DFT results

According to DFT-PBEsol, Co2Mo (P63/mmc) has a theoretical band gap of 0.00 eV. According to PBEsol+D3, Al2BiLuO6 (R3) (+1.2% isotropic strain within the (0001) plane) has a theoretical band gap of 2.82 eV. According to HSE06@PBE, AlGa2In2As5 (C2) has a theoretical band gap of 0.99 eV. According to DFT-PBE, Bi2GaTl (P4/mmm) (uniaxially strained by -0.8% along [100]) has a theoretical band gap of 0.00 eV. According to LAK, Cr3O (P-31c) (+2.4% uniaxial strain along [0001]) has a theoretical band gap of 0.00 eV. According to DFT-PBE, TiSiO4 (R-3m) has a theoretical band gap of 3.23 eV. At the DFT-PBEsol level, ordered CdS0.5Se0.5 (P63mc) (at the lattice parameters of Hg2SSe) shows a theoretical band gap of 0.55 eV. At the DFT-PBE level, ordered Ga1.5Al0.5Se3 (Cm) shows a theoretical band gap of 0.70 eV. According to DFT-r2SCAN, SnGe2Se2Te (P3m1) has a theoretical band gap of 0.54 eV. At the DFT-PBEsol level, NbHf3O8 (Pm-3m) ((001) biaxial strain, ε_∥ = +3%, ε_⊥ = 0) shows a theoretical band gap of 0.00 eV. At the optB88-vdW level, IrSi2 (Fm-3m) (-2.4% uniaxial strain along [001]) shows a theoretical band gap of 0.00 eV. At the GW (G0W0 from PBE) level, PtHfSi (F-43m) shows a theoretical band gap of 1.62 eV. According to HSE06@PBE, ordered GeS0.5Se0.5 (P21/m) (uniaxially strained by +1.5% along [010]) (remark: doubtful: the step to a band edge, which was taken from another method's bands, may not hold here) has a theoretical band gap of 1.39 eV. In experiments on unstrained GeS0.5Se0.5 (alloy, Pnma), the band gap is 1.28 eV (optical absorption). At the GFN1-xTB (tight binding) level, 39R-SiC (R3m) (+1.5% isotropic strain within the (11-20) plane) shows a theoretical band gap of 2.12 eV. In the lab, unstrained SiC (phase not stated) shows a band gap of 2.3 eV (298 K, one of two polymorphs). At the vdW-DF level, ScCuAsCl (R3m) shows a theoretical band gap of 0.00 eV. At the DFT-PBE level, AlIn3PSb3 (Pmm2) shows a theoretical band gap of 0.00 eV.